{"compound": "ScZnAlO4", "space_group": "R3m, #160", "system": "(0001) in-plane biaxial strain of -3%, no out-of-plane cell relaxation", "method": "DFT-PBEsol", "remark": "doubtful", "hole effective mass mh* harmonically averaged over directions [m_e]": 1.786}
{"compound": "ordered Pb3P0.5As1.5", "space_group": "R-3m, #166", "system": "under biaxial strain of +1.5% in the (0001) plane", "method": "DFT-PBEsol", "V/N [A^3/atom]": 33}
{"compound": "NiN6H12O4", "space_group": "C2/m, #12", "method": "DFT (LDA)", "maximum spin magnetic moment on a single atom [Bohr magnetons]": 1.400}
{"compound": "pyrite CoS2", "method": "AM05", "net magnetization [μ_B/atom]": 0.0, "experimental value": "saturation moment per atom = 0.31 μB"}
{"compound": "Sc2GeHfO7", "space_group": "Cm, #8", "method": "AM05", "hole effective mass mh* harmonically averaged over directions [m_e]": 3.145}
{"compound": "ordered Sn0.125Ge0.875Se0.625Te0.375", "space_group": "Pm, #6", "system": "under biaxial strain of +3% in the (001) plane", "method": "rev-vdW-DF2", "total energy per atom referenced to zero strain [meV atom⁻¹]": 11.58, "average in-plane stress (tensile positive) [GPa]": 2.243}
{"compound": "Sr2HfRuO6", "space_group": "I4/m, #87", "method": "optB86b-vdW", "net magnetization [μ_B/atom]": 0.2}
{"compound": "TiWO5", "space_group": "I4mm, #107", "method": "PW91", "V/N [A^3/atom]": 18}
{"compound": "Mg23Eu6B", "space_group": "Fm-3m, #225", "method": "PBE+U", "net magnetization [μ_B/atom]": 1.5}
{"compound": "CoCd", "space_group": "P-6m2, #187", "method": "DFT-PBEsol", "ΔEf [eV/atom]": 0.4}
{"compound": "Lu4Ti3O12", "space_group": "R-3", "system": "-3% biaxial strain in the (0001) plane", "method": "DFT-r2SCAN", "remark": "doubtful", "hole effective mass mh* harmonically averaged over directions [m_e]": 1.754}
{"compound": "HfTa", "space_group": "P-3m1, #164", "method": "DFT-PBE", "electronic DOS in a window of about ±0.2 eV centered on the Fermi energy [states/eV per atom]": 1.523, "average band velocity magnitude at EF [10⁵ m/s]": 2.983}
{"compound": "ScCd4", "space_group": "I4/m", "system": "-3% uniaxial strain along [001], other dimensions held", "method": "DFT-PBE", "electronic density of states at the Fermi level N(EF) [states/eV per atom]": 0.534}
{"compound": "matlockite-type BaFBr", "space_group": "P4/nmm", "system": "+2.4% uniaxial strain along [110]", "method": "DFT-PBEsol", "total energy per atom referenced to zero strain [meV atom⁻¹]": 1.993, "uniaxial stress σ (positive in tension) [GPa]": 1.155}
{"compound": "ZnAl6SnN8", "space_group": "Pm, #6", "system": "-4.5% [010] uniaxial strain, lateral dimensions fixed", "method": "DFT-PBE", "conduction-band effective mass [m_e]": 0.28}
{"compound": "beta-quartz SiO2", "system": "at a pressure of 10 GPa", "method": "PBE+D3(BJ)", "V/N [A^3/atom]": 13, "experimental value": "SiO2 (P6222) at ambient pressure: volume = 13.23 Å³/atom (diffraction)"}